crystal; symmetry; system; functional; remark; result; lab value
Si2GeC; P63mc; +3% biaxial strain in the (0001) plane; r²SCAN+SOC; doubtful: it includes the strain energy of another functional's geometry; strain energy 25.09 meV atom⁻¹; -
Ta2CrC3; Immm; -1% equibiaxial strain in (001); PBE; -; "density of electronic states g(E) within roughly 0.2 eV on either side of the Fermi level 0.263 states/eV per atom; degree of spin polarisation around EF 3.68 %; largest local spin magnetic moment μ_spin 2.417 μB"; -
Mg3SnO4; Pm-3m; -; PBE; without LO-TO splitting; highest optical phonon frequency at Γ 366 cm^-1; -
Ti4PdPt3Ge4; P-43m; -; LDA; -; me* 0.53 mₑ; -
ordered CrP0.5As0.5; Pmn21; -; TPSS; -; "density of electronic states g(E) within roughly 0.2 eV on either side of the Fermi level 0.870 states/eV per atom; degree of spin polarisation around EF 36.14 %; largest local spin magnetic moment μ_spin 0.979 μB"; -
SnZnO2; P3m1; -; MACE-MPA-0 (machine-learned potential); "doubtful: it relaxed to a cell whose proportions differ from the given one's by over 8%; without LO-TO splitting"; highest optical phonon frequency at Γ 457 cm^-1; -
MnCl2; -; 2D slab; PBEsol; not the ground state; ionization energy 6.13 eV; -
VTa2NbS8; Pmmm; -; RPBE; -; "density of electronic states g(E) within roughly 0.4 eV on either side of the Fermi level 0.525 states/eV per atom; degree of spin polarisation around EF 20.91 %; largest local spin magnetic moment μ_spin 1.276 μB"; -
MnFePt6; P4/mmm; -; LDA; -; "density of electronic states g(E) within roughly 0.2 eV on either side of the Fermi level 0.867 states/eV per atom; degree of spin polarisation around EF -2.50 %; largest local spin magnetic moment μ_spin 3.553 μB"; -
PbTeO3; P21/m; uniaxially strained by +2% along [010]; PBEsol; -; average volume per atom 17.1 Å³/atom; unstrained PbTeO3 (C2/c): volume = 17.46 Å³/atom (295 K, diffraction)
Mg2Ag3In3; P-6m2; (0001) biaxial strain, ε∥ = +2.4%, ε⊥ = 0; PBE; -; "density of electronic states g(E) within roughly 0.2 eV on either side of the Fermi level 0.308 states/eV per atom; strain energy 7.065 meV atom⁻¹; average in-plane normal stress (+ tensile, − compressive) 2.371 GPa"; -
BaAl2SnO6; P4/mmm; -; LDA; -; density of electronic states g(E) within roughly 0.2 eV on either side of the Fermi level 0.277 states/eV per atom; -
LiNbO3-type ZnTiO3; R3c; +1.5% uniaxial strain along [1-100], other dimensions held; PET-OMAD-S (machine-learned potential); -; "strain energy 2.171 meV atom⁻¹; uniaxial stress (tension positive) 4.471 GPa"; -
3R-WSe2; R3m; -; PBE0@PBE; -; calculated direct band gap 2.744 eV; WSe2 (P63/mmc): smallest direct gap = 1.62 eV (spectroscopic ellipsometry)
LaYAl2O6; I-42m; -; HSE06@PBE; -; calculated electronic band gap 5.43 eV; -
rock-salt ZrN; -; -; PET-MAD-S 1.6 (machine-learned potential); -; bulk modulus 209 GPa; bulk modulus = 248 GPa
Os2P2NI; Pc; -; LDA; -; "calculated density 10.44 g/cm^3; mean nearest-neighbor separation 2.114 angstrom; lattice constant a 5.769 angstrom; length of lattice vector b 5.709 angstrom; cell parameter along the c axis 5.995 angstrom; conventional unit cell angle β 109.9 °"; -
t-ZrO2; -; -; PBE; -; wavenumber of the lowest-lying optical phonon at the Brillouin zone centre (negative if imaginary) 96.41 cm^-1; -
CuGa2Al3O8; Cm; -; PBEsol; -; "lattice constant a 19.95 angstrom; length of lattice vector b 2.979 angstrom; cell parameter along the c axis 5.053 angstrom; calculated density 4.562 g/cm^3; mean nearest-neighbor separation 1.829 angstrom; conventional unit cell angle β 93.11 °"; -
ordered Ge0.25Si0.75O2; C2/m; under 2 GPa pressure; PBEsol; -; "longest O–neighbour distance in the first coordination sphere 1.891 angstrom; volumetric strain -0.715 %"; -
ordered Ge0.125Si0.875; Amm2; uniaxially strained by -0.5% along [001]; PBEsol; -; "longest Ge–neighbour distance in the first coordination sphere 2.394 angstrom; average transverse strain 0.143 %"; -
CsCl-type YCu; -; -; LDA; -; average volume per atom 19.3 Å³/atom; -
LuYAl2O6; R32; +1% equibiaxial strain in (10-10); PET-MAD-S 1.6 (machine-learned potential); doubtful: the cells may differ in a second way, such as a distortion that only some of them made, so their differences needn't come from the stated change; average volume per atom 10.1 Å³/atom; -
BiNbBr8; C2/m; -; LDA; doubtful; harmonic average of the effective mass of holes over crystal directions 0.561 mₑ; -
K4ZnP2; R-3m; +0.5% biaxial strain in the (0001) plane; PBE; -; "strain energy 0.277 meV atom⁻¹; average in-plane normal stress (+ tensile, − compressive) 0.251 GPa"; -
BaPb2Zr3O9; Amm2; +3% uniaxial strain along [100]; PET-OMAD-S (machine-learned potential); -; average volume per atom 14.8 Å³/atom; -
ordered PtS0.5Se1.5; P-1; -; r²SCAN+rVV10; doubtful: it includes the strain energy of another functional's geometry; ΔHf -0.44 eV atom⁻¹; -
GeZnO2; P21/m; -; rVV10; -; average nearest-neighbor distance at the 4-coordinate Ge site 2.061 angstrom; -
TiSi; Cmmm; -; PW91; -; average volume per atom 14.7 Å³/atom; -
Cr3SiO8; Pmmm; uniaxially strained by +2.4% along [001]; PBE; -; net magnetization 0.50 Bohr magnetons per atom; -
Ba2ZrSnO6; P4/mmm; under 8 GPa pressure; r²SCANh; -; calculated electronic band gap 5.43 eV; BaZr0.5Sn0.5O3 (alloy, Pm-3m) at ambient pressure: band gap = 4.2 eV (UV-vis diffuse reflectance at room temperature)
Ca2Rh3Co2B4; Fmmm; -; PBE; -; net magnetization 0.00 Bohr magnetons per atom; -